Simulation summary

| Formula | Space group | Case | Method | Result | experiment |
|---|---|---|---|---|---|
| CsHS | P21/m | +0.5% biaxial strain in the (010) plane | r2SCAN | lattice constant a 4.904 Å; lattice constant b 5.370 Å; lattice constant c 7.301 Å; density 2.933 g/cm³; mean distance to the nearest neighbour 1.974 Å; shortest distance from S to its first shell of neighbours 1.344 Å | - |
| CaIn2As2 | R-3m, rhombohedral | - | r2SCAN | lattice constant a 4.185 Å; lattice constant c 26.65 Å; density 5.170 g/cm³; mean distance to the nearest neighbour 2.770 Å | - |
| Mg3Nb2O8 | C2/m | -1.5% uniaxial strain along [001] | HSE06 | lattice constant a 10.47 Å; lattice constant b 6.108 Å; lattice constant c 5.101 Å; density 4.222 g/cm³; mean distance to the nearest neighbour 1.896 Å; shortest distance from Nb to its first shell of neighbours 1.826 Å | - |
| In2PSb | P3m1 | - | r2SCAN | lattice constant a 4.395 Å; lattice constant c 14.50 Å; density 5.236 g/cm³; mean distance to the nearest neighbour 2.653 Å | - |
| HgCN2 | P21/c | +1.2% uniaxial strain along [001] | r2SCAN+rVV10 | lattice constant a 5.493 Å; lattice constant b 6.982 Å; lattice constant c 6.804 Å; density 6.609 g/cm³; mean distance to the nearest neighbour 1.434 Å; shortest distance from N to its first shell of neighbours 1.187 Å | HgCN2 (P21/c): a = 5.552 Å (diffraction by Liu et al., on the paper's own axes) |
| In2Al2P3As | P-4m2, tetragonal | - | r2SCAN | lattice constant a 4.052 Å; lattice constant c 11.49 Å; density 3.972 g/cm³; mean distance to the nearest neighbour 2.461 Å | - |
| Mg6Hf2ZrIn3 | C2/m, monoclinic | at 6 GPa | r2SCAN | lattice constant a 10.61 Å; lattice constant b 5.996 Å; lattice constant c 7.423 Å; density 6.602 g/cm³; mean distance to the nearest neighbour 2.996 Å; shortest distance from Hf to its first shell of neighbours 2.994 Å | - |
| Sc2InN3 | Immm, orthorhombic | - | r2SCAN | lattice constant a 3.238 Å; lattice constant b 4.568 Å; lattice constant c 9.643 Å; density 5.747 g/cm³; mean distance to the nearest neighbour 2.244 Å; shortest distance from Sc to its first shell of neighbours 2.225 Å | - |
| BeAg2SiTe4 | I-4 | - | r2SCAN | lattice constant a 6.260 Å; lattice constant c 11.46 Å; density 5.642 g/cm³; mean distance to the nearest neighbour 2.550 Å | - |
| SrPdAuSi2 | I-4m2, tetragonal | -1.2% uniaxial strain along [110] | r2SCAN | lattice constant a 4.361 Å; lattice constant c 10.01 Å; density 7.801 g/cm³; mean distance to the nearest neighbour 2.641 Å; shortest distance from Pd to its first shell of neighbours 2.534 Å; longest distance from Pd to its first shell of neighbours 2.534 Å | - |
| Pd2Ni | I4/mmm | +2% uniaxial strain along [001] | r2SCAN | lattice constant a 2.722 Å; lattice constant c 11.08 Å; density 10.99 g/cm³; mean distance to the nearest neighbour 2.590 Å; shortest distance from Pd to its first shell of neighbours 2.590 Å; longest distance from Pd to its first shell of neighbours 2.829 Å | - |
| CuSiSO2 | Pmc21, orthorhombic | at 2 GPa | r2SCAN+D3(BJ) | lattice constant a 2.904 Å; density 3.866 g/cm³; mean distance to the nearest neighbour 1.800 Å; shortest distance from O to its first shell of neighbours 1.597 Å; longest distance from O to its first shell of neighbours 1.661 Å; change in volume -5.018 % | - |
| Na2Pb2S3 | C2/m, monoclinic | - | r2SCAN | lattice constant a 14.04 Å; lattice constant b 4.306 Å; lattice constant c 7.093 Å; density 4.596 g/cm³; mean distance to the nearest neighbour 2.683 Å; β of the conventional cell 110.2 ° | - |
| paraelectric barium aluminate | - | - | r2SCAN | lattice constant a 5.204 Å; lattice constant c 8.894 Å; density 4.065 g/cm³; mean distance to the nearest neighbour 1.910 Å; shortest distance from Ba to its first shell of neighbours 2.886 Å; longest distance from Ba to its first shell of neighbours 3.004 Å | a = 5.227, c = 8.802 Å (diffraction); BaAl2O4 (P63): density 3.99 g/cm³ |
| Pt2S3Te | P3m1 | -1.5% biaxial strain in the (0001) plane | r2SCAN+D3(BJ) | lattice constant a 3.614 Å; lattice constant c 10.64 Å; density 8.469 g/cm³; mean distance to the nearest neighbour 2.446 Å; shortest distance from Te to its first shell of neighbours 2.601 Å; longest distance from Te to its first shell of neighbours 2.601 Å | - |
| V2MoSi | P42/mmc, tetragonal | - | r2SCAN | lattice constant a 4.709 Å; lattice constant c 4.840 Å; density 6.990 g/cm³; mean distance to the nearest neighbour 2.434 Å | - |
| Hf2TiSe3S3 | P1, triclinic | - | r2SCAN+D3(BJ) | lattice constant a 6.264 Å; lattice constant b 6.272 Å; lattice constant c 7.001 Å; density 5.971 g/cm³; mean distance to the nearest neighbour 2.507 Å; shortest distance from Se to its first shell of neighbours 2.573 Å | - |
| CaPdAgSi2 | I-4m2, tetragonal | - | r2SCAN | lattice constant a 4.240 Å; lattice constant c 10.08 Å; density 5.693 g/cm³; mean distance to the nearest neighbour 2.578 Å | - |
| Cd3Zn3SeTe5 | P3m1 | +2% uniaxial strain along [0001] | HSE06 | lattice constant a 4.406 Å; lattice constant c 22.42 Å; density 5.509 g/cm³; mean distance to the nearest neighbour 2.699 Å; shortest distance from Zn to its first shell of neighbours 2.496 Å; longest distance from Zn to its first shell of neighbours 2.702 Å | - |
| Ba3Sc2Cu2O5S2 | I4/mmm, tetragonal | - | r2SCAN | lattice constant a 4.137 Å; lattice constant c 27.25 Å; density 5.505 g/cm³; mean distance to the nearest neighbour 2.309 Å; shortest distance from Sc to its first shell of neighbours 1.983 Å; longest distance from Sc to its first shell of neighbours 2.088 Å | a = 4.146 Å (powder XRD) |
| Zn3CdSSe2Te | P1, triclinic | +0.8% uniaxial strain along [001] | r2SCAN | lattice constant a 5.820 Å; lattice constant b 5.826 Å; lattice constant c 7.142 Å; density 5.253 g/cm³; mean distance to the nearest neighbour 2.447 Å; shortest distance from Zn to its first shell of neighbours 2.356 Å | - |
| ordered Mg0.75Hg0.25S | P-43m, cubic | at 2 GPa | r2SCAN | lattice constant a 5.660 Å; density 3.679 g/cm³; mean distance to the nearest neighbour 2.437 Å; shortest distance from Hg to its first shell of neighbours 2.544 Å; longest distance from Hg to its first shell of neighbours 2.544 Å; change in volume -3.059 % | - |
| CsPbInCl6 | P312, trigonal | - | r2SCAN | lattice constant a 7.170 Å; lattice constant c 7.535 Å; density 3.304 g/cm³; mean distance to the nearest neighbour 2.687 Å | - |
| Sr2Mg2SiGe | Pmc21, orthorhombic | - | PBEsol | lattice constant a 4.577 Å; lattice constant b 8.426 Å; lattice constant c 7.750 Å; density 3.606 g/cm³; mean distance to the nearest neighbour 2.930 Å | - |